crystal	space group	system	experiment	functional	remark	result
β-iron monoboride	-	-	-	GGA-PBEsol	-	near-Fermi-level density of states (DOS, window half-width ≈ 0.2 eV) 0.838 states/eV per atom
Al₂AsP	F4̄3m, No. 216	-	-	LAK	-	computed minimum direct band gap 2.148 eV
SnCdCs₂Br₅Cl	Amm2, No. 38	under 4 GPa pressure	-	HSE06@PBE	-	computed band gap 0.62 eV
Cu₃Co₃Fe₂	P4mm, No. 99	(001) biaxial strain, ε∥ = +3.6%, ε⊥ = 0	-	EAM (force field)	-	strain energy Es 24.01 meV per atom; mean in-plane stress σ∥ (positive = tensile) 8.448 GPa
PtMoTi₂	Fm3̄m, No. 225	-	-	GGA-PBE	-	V/N 15.5 Å³/atom
AuAlTe2	I4/mcm	on the lattice of AuGaTe2	-	GGA-PBE	-	average nearest-neighbor distance ⟨dNN⟩ 2.833 Å; mean Al-site bond distance (CN = 4) 2.685 Å
Ni₂PtFe₉	P4/mmm, No. 123	-	-	GGA-PBEsol	-	V/N 11.6 Å³/atom
HfSiO4	Cmmm	-	HfSiO4 (I41/amd): volume = 10.73 Å³/atom (diffraction)	GGA-PBE	-	V/N 10.4 Å³/atom
Zr₃Si₃N₈	P6̄, No. 174	-	-	GGA-PBEsol	doubtful	directional harmonic mean hole mass ⟨1/mh*⟩⁻¹ 3.344 m0
Si₄C₃Ge	P6₃mc, No. 186	uniaxial strain ∥ [0001]: -4.5%, transverse dimensions constant	-	GGA-PBEsol	-	average nearest-neighbor distance ⟨dNN⟩ 1.931 Å; shortest Si nearest-neighbour distance 1.872 Å; first-shell Si bond distance (max.) 1.993 Å
antiperovskite PbCa₃O	Pm3̄m, No. 221	under 3 GPa pressure	-	PET-OMAD-S (machine-learned potential)	without LO-TO splitting	maximum zone-center phonon frequency (no LO-TO splitting) 308 1/cm
TiHfSr₂O₆	Pmm2, No. 25	[010]–[100] shear strain: +1.5%	-	SCAN	-	me* 1.56 m0
bcc iron	Im3̄m, No. 229	(001) biaxial strain, ε = +1.5%	unstrained Fe (Im-3m): ordered moment = 2.2 μB (for Fe, neutron scattering)	GGA-PBE	-	near-Fermi-level density of states (DOS, window half-width ≈ 0.2 eV) 0.981 states/eV per atom; mean Fermi speed 3.875 10⁵ m/s; spin polarization ratio near the Fermi energy 45.33 %; largest local magnetic moment (spin contribution) 2.188 μB; strain energy Es 4.763 meV per atom; mean in-plane stress σ∥ (positive = tensile) 4.319 GPa
AlGaHfMoO8	Cm	-2.4% biaxial strain in the (010) plane	-	vdW-DF-C09	-	strain energy Es 15.36 meV per atom; mean in-plane stress σ∥ (positive = tensile) -8.554 GPa
ZnMgO₂	P3m1, No. 156	uniaxially strained by -0.8% along [0001]	Mg0.5Zn0.5O (alloy): band gap = 4.5 eV (film, metastable solid solution)	HSE06@PBE	-	computed band gap 3.33 eV
CrTiO₃F₂	Cmcm, No. 63	-	-	PBE+U	-	lattice constant a 3.136 Å; cell parameter along the b axis 10.41 Å; cell length c 11.96 Å
Zn₂CdMg₃O₆	Cm, No. 8	(001) biaxial strain, ε = -2%	-	GGA-PBE	-	me* 0.26 m0
Ni₄Fe₂GeSi	P4/mmm, No. 123	(001) biaxial strain, ε = +2%	-	DFT-LDA	-	computed band gap 0.00 eV
Ni₄PdFe₃Mn₂	P4mm, No. 99	-	-	GGA-PBE	-	lattice constant a 2.648 Å; cell length c 17.49 Å; D_calc 8.373 g/cc; average nearest-neighbor distance ⟨dNN⟩ 2.533 Å; shortest Fe nearest-neighbour distance 2.511 Å; first-shell Fe bond distance (max.) 2.683 Å
WSiC₂	I4̄2d, No. 122	-	-	MACE-MPA-0 (machine-learned potential)	-	elastic stiffness coefficient c44 75.33 GPa
Cd2Sb2O7	Fd-3m	+1% uniaxial strain along [001]	-	PET-OMAD-S (machine-learned potential)	-	strain energy Es 0.717 meV per atom; uniaxial normal stress (compression negative) 1.912 GPa
Al₂GaInO₆	R3, No. 146	(101̄0) biaxial strain, ε = -2.4%	-	DFT-LDA	-	me* 0.33 m0
RhNiAl2	P4/mmm	-	-	SevenNet-0 (machine-learned potential)	-	E_form -0.88 eV atom⁻¹
β-tin monoselenide	-	(010) biaxial strain, ε = +0.75%	unstrained SnSe (Fm-3m): volume = 27.27 Å³/atom (diffraction)	rev-vdW-DF2	-	V/N 27.2 Å³/atom